Compound & Space group & Case & measured & Method & Remark & Result \\
\hline
MnO2 & Cmmm & - & - & r²SCAN+U & the magnetic order is undecided & net spin moment 0.04 Bohr magnetons per atom \\
orthorhombic BaMgHgAs$_{2}$ (barium magnesium mercury arsenide) & Pnma, #62 & - & - & r²SCAN+rVV10 & - & net spin moment 0.00 Bohr magnetons per atom \\
trigonal Ca-Cd-Pb compound Ca$_{3}$CdPb$_{2}$ & P$\bar{3}$m1, #164 & - & - & r2SCAN & - & formation energy from the elements -0.59 eV/atom \\
cubic Na$_{2}$ZnF$_{6}$ (sodium zinc fluoride) & Fm$\bar{3}$m, #225 & - & - & r2SCAN & - & maximum atomic magnetic moment μ$_{max}$ 0.44 μB; J$_{s}$ 0.00 T; ferromagnetic stabilization energy relative to the lowest competing magnetic order -13 meV per magnetic atom \\
α-MnAs & P63/mmc & transition: Curie & - & PBE linear response, mean field & - & MFA Curie temperature from linear-response J$_{ij}$ 733 K \\
tetragonal Mn$_{5}$Ir$_{2}$PtN (manganese iridium platinum nitride) & P4/mmm, #123 & - & - & r2SCAN & - & maximum atomic magnetic moment μ$_{max}$ 3.29 μB; J$_{s}$ 0.00 T; absolute DOS spin polarization at E$_{F}$ 0.0 %; ferromagnetic stabilization energy relative to the lowest competing magnetic order -307.7 meV per magnetic atom \\
tetragonal AgBO$_{2}$ & I$\bar{4}$2d, #122 & - & - & TASK & - & computed direct–fundamental bandgap difference (TASK) 0.40 eV \\
monoclinic LiLuS$_{2}$ (lithium lutetium sulfide) & C2, #5 & - & - & r2SCAN & - & ρ$_{calc}$ 5.27 g/cm3; E$_{hull}$ (compound itself excluded from the hull) 8 meV/atom; cohesive energy 5.04 eV/atom \\
TlZrSe2 & P63/mmc & - & - & r2SCAN & - & net spin moment 0.00 Bohr magnetons per atom \\
monoclinic Li$_{2}$VPO$_{4}$F$_{2}$ & Pc, #7 & - & - & r²SCAN+U & - & computed min. direct gap 1.73 eV \\
Nb5C4 & P-3m1 & no spin & - & PBE & - & volume per atom 12.3 A^3/atom \\
ErAgW2O8 & C2/m & - & - & HSE06 & - & formation energy from the elements -2.30 eV/atom \\
hexagonal U$_{2}$RuSi$_{3}$ (uranium ruthenium silicide) & P6/mmm, #191 & - & - & r2SCAN & - & formation energy from the elements -0.60 eV/atom \\
orthorhombic CrSrHO$_{2}$ & Pmma, #51 & - & - & r2SCAN & - & computed bandgap energy 1.37 eV \\
orthorhombic WO$_{2}$Cl$_{2}$ & Pnma, #62 & - & - & r²SCAN+rVV10 & - & net spin moment 0.00 Bohr magnetons per atom \\
rhombohedral NaBH$_{4}$ & R3, #146 & - & - & HSE06 & - & computed min. direct gap 7.87 eV \\
orthorhombic Fe$_{2}$As (iron arsenide) & Amm2, #38 & - & Fe2As (P4/nmm): volume = 13.10 Å³/atom (diffraction) & r2SCAN & - & volume per atom 13.4 A^3/atom \\
cubic Ru$_{2}$AlSi (ruthenium aluminum silicide) & Fm$\bar{3}$m, #225 & - & - & PBE & - & computed bandgap energy 0.00 eV \\
tetragonal Li$_{8}$MgGe (lithium magnesium germanide) & P$\bar{4}$m2, #115 & - & - & PBE & - & formation energy from the elements -0.15 eV/atom \\
monoclinic K$_{5}$Mo$_{11}$O$_{31}$ (potassium molybdenum oxide) & Pm, #6 & - & - & r²SCAN+U & - & volume per atom 12.7 A^3/atom \\
rhombohedral Eu-Ir-Cu compound Eu$_{2}$IrCu$_{3}$ & R$\bar{3}$m, #166 & - & - & r2SCAN & - & ρ$_{calc}$ 10.88 g/cm3; E$_{hull}$ (compound itself excluded from the hull) -15 meV/atom; cohesive energy 4.13 eV/atom; D(E$_{F}$) 0.44 per eV per atom \\
orthorhombic MnThO$_{3}$ (manganese thorium oxide) & Pnma, #62 & - & - & a study of an altermagnet's splitting in HSE06 (with r²SCAN+U's k-mesh correction) & from a coarse k-mesh & mean altermagnetic spin-splitting energy calculated with the HSE06 hybrid functional 0.009 eV \\
rhombohedral ZnFeO$_{3}$ (zinc iron oxide) & R3, #146 & - & - & r²SCAN+U & - & formation energy from the elements -1.41 eV/atom \\
monoclinic FeRhSe$_{4}$ (iron rhodium selenide) & P2$_{1}$/c, #14 & - & - & r2SCAN & - & maximum atomic magnetic moment μ$_{max}$ 2.96 μB; J$_{s}$ 0.00 T; absolute DOS spin polarization at E$_{F}$ 0.0 %; ferromagnetic stabilization energy relative to the lowest competing magnetic order -16 meV per magnetic atom \\
tetragonal LiNiP (lithium nickel phosphide) & P4/nmm, #129 & treated as non-magnetic & - & r2SCAN & - & formation energy from the elements -0.65 eV/atom \\
K2ZnF4 & Fd-3m & compare: structure & - & PBEsol against the same structure & - & ΔE (PBEsol) with respect to the trial's reported lower-lying structure 92 meV/atom \\
monoclinic SrPbUO$_{6}$ (strontium lead uranium oxide) & P2$_{1}$, #4 & treated as non-magnetic & - & r2SCAN & - & volume per atom 16.1 A^3/atom \\
tetragonal LuHO & P4/nmm, #129 & - & - & r2SCAN & - & net spin moment 0.00 Bohr magnetons per atom \\
orthorhombic U-In-Sn compound U$_{2}$In$_{3}$Sn$_{3}$ & Pmmm, #47 & - & - & r2SCAN & - & formation energy from the elements -0.30 eV/atom \\
PaO2Cl & P-3m1 & - & - & r2SCAN & - & ρ$_{calc}$ 7.38 g/cm3; E$_{hull}$ (compound itself excluded from the hull) -12 meV/atom; cohesive energy 6.69 eV/atom \\
monoclinic RhCuTeSe$_{3}$ & P2$_{1}$, #4 & - & - & r2SCAN & - & net spin moment 0.00 Bohr magnetons per atom \\
tetragonal VRuSbO$_{6}$ & P4$_{2}$nm, #102 & - & - & r2SCAN & - & maximum atomic magnetic moment μ$_{max}$ 1.31 μB; J$_{s}$ 0.00 T; absolute DOS spin polarization at E$_{F}$ 0.0 % \\